Within r2SCAN, NaLiAgSn in F-43m is found to have a density of 5.39 g/cm³, an energy above competing phases of 23 meV/atom, a cohesive energy of 2.46 eV/atom and a states at Fermi level of 0.33 per eV per atom.
MgTi4C2S in P-6m2 was studied in phonons alone in r2SCAN, at 300 K, where its mean free path of electrons at 300 K in r2SCAN equals 8.5 nm.
Within r2SCAN, monoclinic PbNi(CN)4 in #13 is found to have an electronic permittivity of 3.57.
half-Heusler yttrium platinum antimonide was studied in HSE06, where its calculated least direct gap equals 0.87 eV and its density equals 9.53 g/cm³. In experiments on YPtSb (F-43m), the band gap is 0.16 eV (high-temperature resistivity).
Within r2SCAN, cubic CaIn6Sn in #225 is found to have a magnetic moment of 0.00 μB/atom.
Within r2SCAN, tetragonal LaCu4AuP2 in #123 is found to have a volume of 17.1 Å³/atom.
Within HSE06, CsTlTi2O5 in Cm is found to have a calculated least direct gap of 4.23 eV.
hexagonal diplatinum silicide in #189 was studied in r2SCAN, for the best-conducting or the mean polarisation (remark: above a zero of ε1 at 1.05 eV that is too damped to count), where its energy of the lowest plasmon for the best-conducting or the mean polarisation equals 15.88 eV.
Within r2SCAN, rhombohedral Re7Tc2 in #166 is found to have a magnetic moment of 0.00 μB/atom.
Within r2SCAN, cubic rubidium tantalate is found to have a magnetic moment of 0.00 μB/atom.
Within r2SCAN, Na2HoIn3 in P-3m1 (remark: 4f moments left out) is found to have a magnetic moment of 0.00 μB/atom.
orthorhombic Na2AuSb in #63 was studied in r2SCAN+rVV10, where its calculated Kane energy of the transition across the least direct gap equals 0.82 eV and its calculated height of the onset of absorption above the band gap equals 0.38 eV.
orthorhombic TaNBr in #59 was studied in r2SCAN+rVV10, where its volume equals 19.1 Å³/atom.
rhombohedral AgBi2MgO6 in #146 was studied in r2SCAN (remark: the magnetic order is undecided), where its largest atomic moment equals 0.13 μB, its magnetisation equals 0.07 T, its size of the spin polarisation at Fermi level equals 72 % and its lead of parallel spins over the best other order equals 4 meV per magnetic atom.
Within r2SCAN, monoclinic KSO2Cl in #4 is found to have a volume of 23.1 Å³/atom.
Within r2SCAN+rVV10, monoclinic Na2LiI5 in #12 is found to have a calculated band gap of 2.05 eV.
lorenzenite (Na2Ti2Si2O9) was studied in HSE06, of the electrons alone, at long wavelengths, where its refractive index equals 1.866 and its birefringence equals 0.087. In experiments on it, the refractive index is 2.01 (ramsayite, at 589 nm, anisotropic crystal).
Within r2SCAN, from the Fermi surface, cubic Mo2Cu3Ga8 in #220 is found to have a mean plasma frequency of 2.46 eV.
Within r2SCAN, cubic barium samarium tantalate in #201 (remark: 4f moments left out) is found to have a magnetic moment of 0.00 μB/atom.
orthorhombic zinc selenocyanate in #19 was studied in r2SCAN, where its static dielectric constant equals 4.0.
monoclinic LiCuZrS3 in #8 was studied in r2SCAN+rVV10, where its volume equals 18.3 Å³/atom.
Within r2SCAN+rVV10, orthorhombic Zn(NH3)CN2 in #33 is found to have a change of the mean refractive index with pressure of 18.55 10⁻³ per GPa, a largest acousto-optic figure of merit for longitudinal sound of 19.58 10⁻¹⁵ s³/kg and a largest Brillouin figure n⁷p²/ρv of 555.4 10⁻⁹ m² s/kg.
tetragonal Na2PtH4 in #139 was studied in a thermal average over PBEsol's bands (fitted to HSE06's, with spin-orbit coupling), where its holes' conductivity mass on HSE06's bands equals 3.101 mₑ.
Within r2SCAN+rVV10, Ba2Sb3 in Immm is found to have a width of the hyperbolic range of photon energy of 0.45 eV, a chroma C* of 2, a lightness L* of 75, a redness a* of 2, a yellowness b* of 0.00 and a least plasma energy over polarisations of 0.71 eV.